First-principles data

CoCuAl (110) (F4̄3m), 7.7-Å-thick slab by LDA => workfunction 4.72 eV
TaWGe₄ (100) (Cmmm), 9.4-Å-thick slab by PBEsol => workfunction 4.31 eV
CoNiSi₄ (101) (P4/mmm), 9.2-Å-thick slab by WC => workfunction 5.02 eV
CaBGeP, slab model of the (100) surface, about 8 Å thick, orientation given in the ordered crystal's axes, with lead in place of the outermost germanium by LDA => workfunction 3.85 eV
tetragonal MoO₂ (001), 8.0-Å-thick slab by PBEsol => workfunction 4.11 eV [lab value: MoO2 (P21/c): work function = 5.9 eV (photoemission spectroscopy)]
TiNiGe₂, slab model of the (110) surface, ~10 Å thick, indexed on the ordered crystal's axes by PBE => workfunction 4.45 eV
C, 2D form by PBE+D3(BJ) => workfunction 4.20 eV
AgCu (112̄0) (R3̄m), 5.5-Å-thick slab by WC => workfunction 4.16 eV
WSe₂, As dopant on a Se site in a sheet, sublattice concentration 1/24 by PBEsol (remark: doubtful: the k-mesh, or the interpolation on it, may be too coarse) => workfunction 5.21 eV
nickeline (NiAs) (P6₃/mmc), (112̄0) face, 9.1-Å-thick slab by r2SCAN => workfunction 5.02 eV
TiCu, slab model of the (100) surface, approx. thickness 8 Å, Co instead of the outermost Cu by vdW-DF-cx => workfunction 3.27 eV
vacancy-ordered double perovskite Cs₂SnI₆ (111), 13.9-Å-thick slab by LDA => workfunction 5.83 eV
WTiN2 (P-3m1), (10-10) surface, 9.8 Å film by PBEsol => workfunction 3.84 eV
IrCo₆ (100) (C2/m), 4.1-Å-thick slab by PBE => workfunction 4.27 eV
fcc Cu (311), 10.7-Å-thick slab by LDA => workfunction 4.82 eV [lab value: work function = 4.42 eV ((311) face)]
NbMo, slab model of the (010) surface, around 9 Å thick, {110} surface in the parent cubic setting by PBE => workfunction 4.46 eV
RhCo (112̄0) (P6̄m2), 8.0-Å-thick slab by PBE => workfunction 4.42 eV
moncheite (PtTe₂), (101̄0) face, 14.0-Å-thick slab by LDA => workfunction 5.05 eV [lab value: PtTe2 (1T, P-3m1): work function = 4.65 eV (single crystal, (001) face, ultraviolet photoelectron spectroscopy)]
InP, slab model of the (110) surface, approximately 10 Å thick by PW91 => workfunction 4.67 eV
TaTiC₂ (110) (P4/mmm), 4.4-Å-thick slab by AM05 => workfunction 3.44 eV
epsilon-Cu₃Sn (100) (Pmmn), 8.5-Å-thick slab by PBE => workfunction 4.54 eV
TaMoN₂ (112̄0) (P3m1), 7.7-Å-thick slab by PBE => workfunction 3.68 eV
WMoGeSi₃ (010) (Amm2), 9.1-Å-thick slab by PBE => workfunction 4.38 eV
beta-MoSi₂ (0001) (P6₂22), 6.6-Å-thick slab by LDA => workfunction 4.64 eV [lab value: MoSi2 (I4/mmm): work function = 4.73 eV]
CsCl-type TaW (110), 4.6-Å-thick slab by r2SCAN => workfunction 4.69 eV
orthorhombic Cu2GeSe3 (Imm2), (010) surface, 17.8 Å film by LDA => workfunction 5.12 eV
TaNbN (112̄0) (P3m1), 4.6-Å-thick slab by PBEsol => workfunction 3.60 eV
rock-salt YBi (Fm-3m), (001) surface, 9.5 Å film by PBE => workfunction 3.77 eV
AgCuAl₂ (110) (P4mm), 4.0-Å-thick slab by PBEsol => workfunction 4.40 eV
anti-CdI2-type Ti₂O (112̄0) (P3̄m1), 7.4-Å-thick slab by PBE => workfunction 3.18 eV
IrPtGeSi (100) (Pmn2₁), 10.8-Å-thick slab by optB86b-vdW => workfunction 5.01 eV
3R-TaSe2 (R3m), sheet, 2 layers by PBEsol => workfunction 5.48 eV [lab value: TaSe2 (P63/mmc): work function = 5.5 eV (film, 4 layers, in-situ ultraviolet photoemission)]